First-principles data

DFT (PBE) gives zabuyelite (lithium carbonate) [C2/c, #15] a calculated band gap of 5.1 eV. In experiments on it, the optical gap is 7.5 eV (roughly, between 7.1 and 7.6 eV by the onset's assumed shape, at 295 K, by reflection electron energy loss spectroscopy).
DFT (PBEsol) gives Cl substituting for S in LiGaS2 [P-3m1] (1 in 18) a lattice constant a of 3.523 Å, a lattice constant c of 6.064 Å, a mean distance from the doped site to its 6 nearest neighbours of 2.657 Å and a change in volume per atom of 1.142 %.
r2SCAN+D3(BJ) gives a slab model of the (11-20) surface of Cd2PCl (roughly 9 angstroms thick, using the ordered phase's crystallographic axes, outermost phosphorus atoms replaced by arsenic) an electron affinity of 4.2 eV.
DFT (PBEsol) predicts that a slab model of the (001) surface of HfNi (approximately 8 Å thick, with Ti on the outermost Hf sites) has a density of states within about 0.2 eV of the Fermi level of 1.074 states/eV per atom.
WC gives the (010) surface of orthorhombic ZnSb [Pbca] (11.5 Å film) a calculated smallest direct gap of 0.818 eV.
PBEsol+D3 predicts that neutral interstitial oxygen in Al4SiO8 [C2/m, #12] (26-atom cell, chemical potentials of the pure elements) has a formation energy of 1.6 eV.
DFT (PBEsol) predicts that ordered In0.5Al0.5N [R3m, #160] has a formation energy of -0.7 eV/atom.
DFT (PBEsol) gives Sb substituting for Ni in Ni4TiSiO8 [F-43m] (1 in 8) a net spin moment of the cell of 13 μB and a largest spin moment on one atom of 1.508 μB.
DFT (PBEsol) gives a slab model of the (10-10) surface of InSb (indium antimonide) (approximately 12 Å thick, with Bi on the outermost Sb sites) a mean distance to the nearest neighbour of 2.817 Å, a height between the outermost atoms of 10.14 Å and a distance from a replaced site to the nearest atom of the rest of the film of 2.822 Å.
DFT (PBEsol) gives the FeSnAs(100) surface [Pmn2_1, #31] (thickness t = 4.5 Å) (remark: doubtful) a surface energy of 1.2 J/m2.
r2SCAN+rVV10 predicts that a lead atom occupying a gallium lattice site in ordered In0.5Ga0.5S [P6_3mc, #186] (with 25% lead) (remark: doubtful) has a calculated widest gap near the Fermi level of 0.256 eV.
DFT-LDA predicts that rutile vanadium dioxide has a formation energy of -2.8 eV/atom. When it is measured, the formation enthalpy is -713 kJ/mol (tetragonal).
PET-OMAD-S (machine-learned potential) gives TaNbN2 [P-6m2] a volume of 11 Å³/atom.
DFT (PBE) gives the (001) surface of MnS2 (manganese disulfide) [Pa-3, #205] (thickness t = 10.9 Å) (remark: doubtful: it includes the strain energy of another functional's geometry) a surface energy of 0.9 J/m2.
SevenNet-l3i5 (machine-learned potential) gives neutral interstitial antimony in half-Heusler ScNiSb [F-43m, #216] (24-atom cell, chemical potentials of the pure elements) a formation energy of 4.0 eV.
DFT (PBE) predicts that the GaAl2P3(11-20) surface [P3m1, #156] (thickness t = 7.7 Å) has an electron affinity of 4.3 eV.
DFT-LDA predicts that an atomically thin sheet of 2H beta-gallium selenide (4-layer) has an ionization energy of 5.3 eV. Experiment gives GaSe (P-6m2) an ionisation energy of 5.4 eV (ultraviolet photoemission in ultrahigh vacuum).
DFT-LDA gives SiC (silicon carbide) [P-6m2, #187] a volume of 13 Å³/atom. Experiment gives SiC (R3m) a volume of 10.35 Å³/atom (diffraction).
PET-MAD-S 1.6 (machine-learned potential) gives Hf5NbC6 [C2/m, #12] a bulk modulus of 232 GPa.
DFT (PBEsol) gives a selenium atom occupying an arsenic lattice site in Hg2AsI [R3m, #160] (with 25% selenium) a lattice constant a of 4.523 Å, a lattice constant c of 22.87 Å, a mean distance from the doped site to its 4 nearest neighbours of 2.708 Å and a change in volume per atom of 1.040 %.
DFT (PBE) gives neutral interstitial nitrogen in TiN (titanium nitride) [I4/mmm, #139] (-4.5% biaxial (001) strain, 32-atom supercell, N-rich conditions) (remark: doubtful: it includes the strain energy of another functional's geometry) a formation energy of 6.4 eV.
DFT (PBEsol) predicts that the Ge3C(11-20) surface [P-6m2, #187] (thickness t = 9.0 Å) has a mean distance to the nearest neighbour of 2.094 Å, a distance between the film's outermost nuclei of 8.831 Å and a shortest distance between two atoms of 1.354 Å.
SCAN gives the (001) surface of KF (potassium fluoride) [Fm-3m, #225] (thickness t = 10.6 Å) an ionization energy of 6.4 eV. Measurements on KF (Fm-3m) find an ionisation energy of 10.44 eV (photoelectric threshold).
DFT (PBEsol) predicts that FeCo [R-3m, #166] has a lattice constant a of 3.956 Å, a lattice constant c of 4.843 Å, a density of 8.710 g/cm³, a mean distance to the nearest neighbour of 2.421 Å and a mean distance from Fe to its 8 nearest neighbours of 2.422 Å. As measured, FeCo (phase not stated) has a density of 8031 kg/m³.
HSE06@PBE gives the theta-alumina(100) surface (thickness t = 17.4 Å) a calculated band gap of 6.0 eV. In the lab, bulk Al2O3 (θ, C2/m) shows a band gap of 7.4 eV.
DFT (PBE) gives the (001) surface of Ti [Fm-3m] (18.3 Å film) a density of states within about 0.2 eV of the Fermi level of 1.832 states/eV per atom.
DFT (PBE) predicts that the In3AlGa2P3As3(10-10) surface [P31m, #157] (thickness t = 18.5 Å) has an electron affinity of 4.1 eV.
r2SCAN meta-GGA predicts that NbVSn2O8 [Immm, #71] has a net magnetic moment of 0.2 μB/atom.
r2SCAN meta-GGA gives the (111) surface of Pd3Li [Pm-3m] (9.0 Å film) a density of states within about 0.2 eV of the Fermi level of 1.083 states/eV per atom.
MACE-MPA-0 (machine-learned potential) gives LuSi2TaO8 [I-4m2, #119] a volume of 11 Å³/atom.
DFT (PBEsol) gives the (100) surface of TiVO4 [Cmmm] (12.9 Å film) a mean distance to the nearest neighbour of 1.834 Å, a distance between the film's outermost nuclei of 12.56 Å and a shortest distance between two atoms of 1.738 Å.
DFT (PBEsol) gives the AlWMo(100) surface [I4mm, #107] (thickness t = 4.8 Å) a surface energy of 3.1 J/m2.